Computed values

When LiLa2AuO2Te2 (P-4m2, tetragonal) (ε_biax = -0.75% in the (001) plane) is calculated with DFT (PBEsol), the V/N is 20.8 Å^3/atom.

When Ca3AgGa2 (P4/mmm, tetragonal) is calculated with DFT (PBEsol), the basal-plane ρe-ph at room temperature is 27.32 μΩ cm, the phonon contribution to the c-axis resistivity at room temperature is 35.84 μΩ cm, the λep is 0.794 and the conduction-electron mean free path at room temperature is 5.967 nm.

We ran r2SCAN+SOC on BaGa2Se2Te2 (Cccm, orthorhombic) and found that its electron effective mass m* is 0.35 m_0.

When TbAgTe2 (P-421m, tetragonal) is calculated with DFT (PBEsol), the calculated electronic band gap is 0.20 eV.

We ran PBE0 on NaIrTe2 (P63/mmc, hexagonal) (ε_biax = +1.5% in the (0001) plane) and found that its calculated smallest direct gap is 1.780 eV, its strain energy per atom is 5.036 meV atom⁻¹ and its mean in-plane stress (negative in compression) is 2.053 GPa.

We ran DD-PBE0 on GaTeCl (P21/m, monoclinic) and found that its calculated electronic band gap is 2.07 eV.

We ran DFT (r2SCAN) on KNaTeBr4Cl2 (C2, monoclinic) and found that its lowest zone-center optical phonon frequency (negative if imaginary) is 17.17 cm^-1.

When Ba2CuO2F (R-3m, rhombohedral) is calculated with DFT (r2SCAN), the modulus of rigidity (Hill average) is 13.37 GPa, the VRH Young's modulus is 36.77 GPa, the elastic stiffness c11 is 83.55 GPa, the elastic stiffness c12 is 53.66 GPa and the elastic stiffness c13 is 40.07 GPa.

In experiments on Ni2B (tetragonal, I4/mcm), the formation enthalpy is -63.8 kJ/mol (298 K). When Ni2B (P63/mmc) is calculated with RPA@r2SCAN, the formation energy is 0.00 eV/atom.

We ran DFT (r2SCAN) on LiMgGaO3 (Imm2, orthorhombic) and found that its electron effective mass m* is 0.36 m_0.

When WV2C2 (R-3m) is calculated with hybrid DFT (HSE06), the elastic stiffness c33 is 481.3 GPa, the elastic stiffness c44 is 108.8 GPa, the Voigt-Reuss-Hill Poisson ratio ν_VRH is 0.281, the vL (polycrystal) is 6.986 km s⁻¹, the isotropic aggregate VS is 3.853 km s⁻¹ and the Debye temperature from elastic constants is 583.2 K.

Experimentally, unstrained BaSbO3 (breathing-distorted cubic perovskite, Fm-3m) has a smallest direct gap of 2.54 eV (powder, 300 K, diffuse reflectance spectroscopy). When BaSbO3 (R-3, rhombohedral) ((11-20) in-plane biaxial strain of -2.25%, no out-of-plane cell relaxation) is calculated with HISS+SOC, the calculated electronic band gap is 2.20 eV.

We ran DFT (r2SCAN) on Pb2Fe2OS2F2 (I4/mmm) (remark: without LO-TO splitting) and found that its top zone-centre optical mode is 527 cm^-1.

When BaPt2Ni (R-3m, rhombohedral) (cell parameters taken from BaIr2Ni) is calculated with DFT (PBEsol), the ρλ perpendicular to the c-axis is 7.431 10⁻¹⁶ Ω m² and the out-of-plane (c-axis) ρλ product is 93.01 10⁻¹⁶ Ω m².

We ran PET-OMAD-S (machine-learned potential) on LaScSi (I4/mmm, tetragonal) and found that its V/N is 24.3 Å^3/atom.

When La2IrPd (Amm2) is calculated with r2SCAN+D3(BJ), the V/N is 24.1 Å^3/atom.

We ran evGW@r2SCAN on BaGeAs2O8 (C2/m) and found that its calculated smallest direct gap is 6.862 eV.

When Ba4SbCl5 (Immm, orthorhombic) (cell parameters taken from Ba4AsCl5) is calculated with DFT (r2SCAN) (remark: without LO-TO splitting), the top zone-centre optical mode is 189 cm^-1.

When strontium hafnium oxide (SrHfO3) (Imma, orthorhombic) (cell parameters taken from SrPtO3) is calculated with DFT (r2SCAN), the average nearest-neighbor distance ⟨dNN⟩ is 2.107 Å and the average nearest-neighbor distance at the 6-coordinate Hf site is 2.030 Å.

We ran mBEEF on TiZnB (P-3m1) and found that its formation energy is -0.54 eV/atom.

When Co2SbAsSe2 (P21, monoclinic) is calculated with SOGGA11-X, the calculated smallest direct gap is 3.284 eV.

When MAX-phase Mo2GaC (ε_biax = +1% in the (0001) plane) is calculated with DFT (r2SCAN) (remark: without LO-TO splitting), the top zone-centre optical mode is 593 cm^-1.

When Pb3CdSn2Se6 (Amm2, orthorhombic) is calculated with hybrid DFT (HSE06), the formation energy is -0.52 eV/atom.

We ran PBEsol+DMFT on NbW3 (Fm-3m, cubic) and found that its largest long-lived d-shell local moment in the paramagnetic state is 0.067 μ_B, its highest instantaneous on-site magnetic moment of the d electrons is 1.694 μ_B and its quasiparticle mass enhancement 1/Z is 1.015.

We ran HISS on FePtNi10 (C2/m, monoclinic) (ε = -2.4% along [010], all other strain components zero) and found that its calculated electronic band gap is 0.00 eV.

When Zr2CuAs4 (P-4m2) (+1.5% biaxial strain in the (001) plane, other dimensions held) is calculated with MACE-MPA-0 (machine-learned potential), the lowest zone-center optical phonon frequency (negative if imaginary) is 80.66 cm^-1.

When Co4Pt (Immm) (on the lattice of Co4Ni) is calculated with DFT (PBEsol), the lowest zone-center optical phonon frequency (negative if imaginary) is 114.3 cm^-1.

We ran DFT (PBEsol) on BaCaMg (Imma, orthorhombic) and found that its lowest zone-center optical phonon frequency (negative if imaginary) is 33.08 cm^-1, its λep is 0.372 and its conduction-electron mean free path at room temperature is 3.982 nm.

When bismuthinite (bismuth trisulfide) (Pnma, orthorhombic) (+3.6% shear, axes [010] and [100]) is calculated with HSE06+D3 (remark: without LO-TO splitting), the top zone-centre optical mode is 315 cm^-1.

We ran DFT (PBEsol) on ordered Ba0.25Ca0.75O (Pm-3m, cubic) and found that its highest phonon frequency at q = 0 for the cell used in the calculation is 400.0 cm^-1.

We ran DFT (PBEsol) on NbVFe (Imma, orthorhombic) and found that its calculated electronic band gap is 0.00 eV.

When VRh (Cmmm, orthorhombic) is calculated with DFT (PBEsol), the bulk modulus B is 256 GPa.